a learned potential, on a structure that the potential relaxed and DFT didn't gives tetragonal Tb2Fe2C3 (P-4m2, No. 115) a volume by a learned potential, on a structure that it relaxed and DFT didn't of 13.89 Å³ per atom, a formation energy by a learned potential, on a structure that it relaxed and DFT didn't of -0.166 eV per atom and an energy above rivals by a learned potential, on a structure that it relaxed and DFT didn't of 135 meV per atom.
r2SCAN+rVV10 predicts that Ta3Al3Bi4 (P4/mmm) has an energy of formation of 0.08 eV/atom.
r2SCAN+rVV10 gives orthorhombic GaSnTaO6 (Pna21, No. 33) a volume of 11.0 Å³/atom.
DFT-r2SCAN predicts that a (2-1-16)-oriented rhombohedral InCrF6 surface (R-3, No. 148) has a surface energy of 0.95 J/m2.
r2SCAN+DMFT at 600 K with a fixed double counting predicts that cubic Mn2NbAl (Fm-3m, No. 225) (double counting: fixed, bands: r2scan, kelvin: 600) has a magnetic ions' share of the states at the poorer edge of the gap by DMFT, taken as 0 if there is no gap or a wide band sets it of 0.00 %.
DFT-HSE06 predicts that cubic Cs3RbGeSi3 (P-43n, No. 218) has a theoretical least direct gap of 1.99 eV.
r2SCAN+U gives rhombohedral AlMo7O12 (R-3, No. 148) a volume of 11.5 Å³/atom.
r2SCAN+rVV10 predicts that MnCl2 (Pnnm) has a volume of 21.6 Å³/atom.
DFT-r2SCAN predicts that Zr6MnRu3Al2O2 (P4mm) has a bulk modulus of 161 GPa.
r2SCAN+rVV10 gives a (02-21)-oriented rhombohedral V3Tc3MnRu surface (R3m, No. 160) a surface energy of 3.52 J/m2.
r2SCAN+U gives tetragonal Mn6GeO8 (I-4, No. 82) an energy of formation of -1.78 eV/atom.
r2SCAN+rVV10 gives monoclinic Sn2SiO4 (P2, No. 3) a volume of 15.1 Å³/atom.
r2SCAN+U predicts that orthorhombic Mn2FeMoO6 (Pna21, No. 33) has a theoretical least direct gap of 1.24 eV.
DFT-PBEsol gives a (10-11)-oriented rhombohedral Hf3O surface (R-3c, No. 167) a surface energy of 2.28 J/m2.
DFT-r2SCAN gives tetragonal YMn2SnSi (I4mm, No. 107) a shear modulus of 51 GPa and a Young's modulus of 124 GPa.
DFT-r2SCAN gives trigonal GdInO2 (P3m1, No. 156) (remark: the magnetic order is undecided) a largest atomic moment of 6.85 μB.
DFT-r2SCAN predicts that trigonal Cr2Te3 (P-31c, No. 163) has a bulk modulus of 45 GPa.
DFT-HSE06 predicts that orthorhombic LiFeO2 (Fdd2, No. 43) has a theoretical least direct gap of 4.66 eV and a density of 3.07 g/cm³. In experiments on LiFeO2 (cubic, Fm-3m), the density is 4.368 g/cm³ (single crystal).
DFT-r2SCAN predicts that the (10-12) surface of GeTc2O6 (P-31m) (remark: may be polar) has a surface energy of 1.38 J/m2.
DFT-r2SCAN gives monoclinic Mg2V3S5 (C2/c, No. 15) a volume of 16.6 Å³/atom.
DFT-r2SCAN gives MgCuZn3 (R3m) a net moment of 0.00 μB/atom.
DFT-r2SCAN predicts that Ru3Si (Pnma) has a density of 10.36 g/cm³, an energy above competing phases of 160 meV/atom, a cohesive energy of 6.06 eV/atom and a states at Fermi level of 0.88 per eV per atom.
DFT-r2SCAN gives tetragonal Mn2PtAl (I4/mmm, No. 139) a volume of 14.4 Å³/atom.
PBEsol+DMFT at 600 K with a fixed double counting, paramagnetic gives orthorhombic VAs (Cmcm, No. 63) (double counting: fixed, kelvin: 600) a paramagnet's gap by DMFT of 0.0 eV, a mass enhancement by DMFT of 2.20, an electronic heat capacity coefficient γ by DMFT, per formula unit of 12.1 mJ/(mol K²), a paramagnet's largest lasting local moment along one axis by DMFT of 0.90 μB and a largest instantaneous local moment along one axis by DMFT of 2.09 μB. Experimentally, VAs (Pnma) has a band gap of 0 eV (metallic, no gap).